{"formula": "Ti", "sg": "P6/mmm", "case": "+0.5% uniaxial strain along [0001]", "xc": "HSE06", "volume [Å³ per atom]": 17.0, "expt.": "unstrained Ti (P63/mmc): volume 17.66 Å³/atom (diffraction)"}
{"formula": "BiCdSc", "sg": "No. 129", "xc": "MACE-MPA-0 (machine-learned potential)", "remark": "without LO-TO splitting", "highest zone-center phonon [cm⁻¹]": 184}